Computed values

Q: What does DFT (PBEsol) give for ZrNb5CN5 in #99 (+0.8% [001] uniaxial strain)?
A: The lattice constant a is 3.121 Å, the lattice constant c is 13.39 Å, the density is 8.119 g/cm³, the mean distance to the nearest neighbour is 2.180 Å, the shortest distance from C to its first shell of neighbours is 2.128 Å and the longest distance from C to its first shell of neighbours is 2.207 Å.

Task: estimate the DFT (PBE) result for WMo2 in #69 (biaxially strained by +1% in the (100) plane).
Answer: lattice constant a 3.148 Å, lattice constant b 4.527 Å, lattice constant c 13.60 Å, density 12.88 g/cm³, mean distance to the nearest neighbour 2.755 Å and shortest distance from Mo to its first shell of neighbours 2.754 Å

Q: What does DFT (r2SCAN) give for ordered PbS0.8Se0.2 in #12 (biaxially strained by -1.5% in the (001) plane)?
A: The lattice constant a is 13.89 Å, the lattice constant b is 4.190 Å, the lattice constant c is 10.55 Å, the density is 7.732 g/cm³, the mean distance to the nearest neighbour is 2.967 Å and the shortest distance from S to its first shell of neighbours is 2.954 Å.

Task: estimate the PBE+D3(BJ) result for LuAgPF in #160 (at a pressure of 4 GPa).
Answer: lattice constant a 4.065 Å, lattice constant c 13.21 Å, density 8.772 g/cm³, mean distance to the nearest neighbour 2.414 Å, shortest distance from F to its first shell of neighbours 2.398 Å and longest distance from F to its first shell of neighbours 2.398 Å

Q: What does DFT (PBEsol) give for ErCoAgB2 in #119?
A: The lattice constant a is 3.656 Å, the lattice constant c is 9.075 Å, the density is 9.738 g/cm³ and the mean distance to the nearest neighbour is 2.169 Å.

Task: estimate the rVV10 result for Si2CGe in #187 (at a pressure of 3 GPa).
Answer: lattice constant a 3.625 Å, lattice constant c 6.836 Å, density 3.006 g/cm³, mean distance to the nearest neighbour 2.093 Å, shortest distance from Ge to its first shell of neighbours 2.093 Å and longest distance from Ge to its first shell of neighbours 2.093 Å

Task: estimate the PBE+D3(BJ) result for ordered W0.25Mo0.75Te2 in #6 (-1% [010] uniaxial strain).
Answer: lattice constant a 6.328 Å, lattice constant b 3.440 Å, lattice constant c 13.43 Å, density 8.499 g/cm³, mean distance to the nearest neighbour 2.731 Å and shortest distance from Mo to its first shell of neighbours 2.699 Å

Q: What does DFT (PBEsol) give for HfSnO4 in #65 (-2.4% [001] uniaxial strain)?
A: The lattice constant a is 6.838 Å, the lattice constant b is 6.870 Å, the lattice constant c is 3.118 Å, the density is 8.190 g/cm³, the mean distance to the nearest neighbour is 2.057 Å and the shortest distance from Sn to its first shell of neighbours is 2.062 Å.

Task: estimate the PBE+U result for Fe3Sb4O6F6 in I-43m.
Answer: lattice constant a 8.410 Å

Q: What does DFT (r2SCAN) give for Cr3Si-type Nb3Pt (biaxially strained by +3% in the (111) plane)?
A: The lattice constant a is 5.220 Å, the density is 11.09 g/cm³, the mean distance to the nearest neighbour is 2.677 Å, the shortest distance from Pt to its first shell of neighbours is 2.879 Å, the longest distance from Pt to its first shell of neighbours is 2.957 Å and the strain normal to the (111) plane is -3.122 %.
Measurements on unstrained Nb3Pt (Pm-3n) find a = 5.15 Å (experimental value quoted from earlier compilations) and a density of 11.5 g/cm³.

Task: estimate the rev-vdW-DF2 result for Ge4S2SeTe in #6 (biaxially strained by +1% in the (001) plane).
Answer: lattice constant a 4.495 Å, lattice constant b 3.905 Å, lattice constant c 10.90 Å, density 4.874 g/cm³, mean distance to the nearest neighbour 2.509 Å and shortest distance from Ge to its first shell of neighbours 2.411 Å

Q: What does DFT (PBE) give for wurtzite BeTe (biaxially strained by -2.4% in the (0001) plane)?
A: The lattice constant a is 3.897 Å, the lattice constant c is 6.643 Å, the density is 5.192 g/cm³, the mean distance to the nearest neighbour is 2.411 Å, the shortest distance from Te to its first shell of neighbours is 2.411 Å and the longest distance from Te to its first shell of neighbours is 2.456 Å.
Experiment gives unstrained BeTe (F-43m) a density of 5.09 g/cm³.

Q: What does DFT (PBEsol) give for SnGeSb2Te5 in #8 (biaxially strained by +1% in the (010) plane)?
A: The lattice constant a is 13.61 Å, the lattice constant b is 6.099 Å, the lattice constant c is 9.584 Å, the density is 6.249 g/cm³, the mean distance to the nearest neighbour is 2.900 Å and the shortest distance from Te to its first shell of neighbours is 2.832 Å.
Measurements on unstrained SnGeSb2Te5 (trigonal, P-3m1) find a density of 6.46 g/cm³ (X-ray density).

Q: What does DFT (PBEsol) give for ordered Cd0.5Zn0.5Se in #156 (at a pressure of 2 GPa)?
A: The lattice constant a is 4.074 Å, the lattice constant c is 6.773 Å, the density is 5.728 g/cm³, the mean distance to the nearest neighbour is 2.465 Å, the shortest distance from Se to its first shell of neighbours is 2.414 Å and the longest distance from Se to its first shell of neighbours is 2.593 Å.

Q: What does DFT (LDA) give for CaMoS2Cl in I-4m2?
A: The lattice constant a is 3.822 Å, the lattice constant c is 15.58 Å, the density is 3.438 g/cm³, the mean distance to the nearest neighbour is 2.435 Å, the shortest distance from S to its first shell of neighbours is 2.261 Å and the longest distance from S to its first shell of neighbours is 2.261 Å.

Task: estimate the DFT (PBE) result for ordered Ga0.5Al0.5N in #8.
Answer: lattice constant a 10.50 Å, lattice constant b 3.168 Å, lattice constant c 5.479 Å, density 4.617 g/cm³, mean distance to the nearest neighbour 1.920 Å and β of the conventional cell 100.1 °

Q: What does DFT (r2SCAN) give for Rb4Au7Sn2 in #166?
A: The lattice constant a is 6.858 Å, the lattice constant c is 29.19 Å, the density is 8.202 g/cm³, the mean distance to the nearest neighbour is 2.939 Å, the shortest distance from Rb to its first shell of neighbours is 3.606 Å and the longest distance from Rb to its first shell of neighbours is 4.469 Å.
In the lab, it shows a = 6.801, c = 29.09 Å (diffraction).

Q: What does DFT (PBEsol) give for a 2D sheet of In8Te2Se5S (uniaxial strain ε_yy = -1.5%, y in-plane and ⊥ shortest lattice vector)?
A: The lattice constant a is 4.076 Å, the lattice constant b is 13.79 Å, the mean distance to the nearest neighbour is 2.637 Å, the height between the outermost atoms is 5.723 Å, the shortest distance from S to its first shell of neighbours is 2.516 Å and the longest distance from S to its first shell of neighbours is 2.550 Å.

Task: estimate the DFT (PBEsol) result for Sc2GaAlN4 in #156.
Answer: lattice constant a 3.318 Å, lattice constant c 10.48 Å, density 4.034 g/cm³, mean distance to the nearest neighbour 1.975 Å, shortest distance from Ga to its first shell of neighbours 1.970 Å and longest distance from Ga to its first shell of neighbours 1.998 Å

Task: estimate the DFT (PBE) result for KLaTe2 in #166.
Answer: lattice constant a 4.722 Å, lattice constant c 24.67 Å, density 4.531 g/cm³ and mean distance to the nearest neighbour 3.337 Å
Experimentally, it has a = 4.66, c = 24.41 Å.

Q: What does DFT (PBE) give for Si2GeO6 in #5?
A: The lattice constant a is 8.803 Å, the lattice constant b is 4.998 Å, the lattice constant c is 5.572 Å, the density is 3.045 g/cm³, the mean distance to the nearest neighbour is 1.645 Å and the β of the conventional cell is 90.65 °.

Q: What does DFT (PBE) give for Cu2S in #225?
A: The lattice constant a is 5.581 Å, the density is 6.082 g/cm³ and the mean distance to the nearest neighbour is 2.417 Å.
As measured, Cu2S (Fm-3m) has a = 5.725 Å (high digenite, cubic) and a density of 5.6 g/cm³ (β, cubic CaF2 type).

Q: What does DFT (PBEsol) give for ordered Si0.5Ge0.5 in #164?
A: The lattice constant a is 3.904 Å, the lattice constant c is 6.449 Å, the density is 3.929 g/cm³ and the mean distance to the nearest neighbour is 2.393 Å.

Q: What does DFT (PBEsol) give for SrY2CoO5 in Immm (spins alternating (001) planes)?
A: The lattice constant a is 3.623 Å, the lattice constant b is 5.627 Å, the lattice constant c is 11.29 Å, the density is 5.832 g/cm³ and the mean distance to the nearest neighbour is 2.168 Å.